Compound, Symmetry, Case, Theory, Theoretical width of the largest electronic gap close to EF [eV], Theoretical HOMO-LUMO gap [eV], experiment
chalcopyrite MgN2Si, I-42d, -, PBE0, 5.507, 5.507, "MgN2Si (wurtzite-type superstructure, orthorhombic, Pna21): band gap = 5.6 eV (powder, X-ray absorption and emission spectroscopy)"
Sb4Se3Te3, -, nanosheet, HSE06@PBE, 0.948, 0.948, -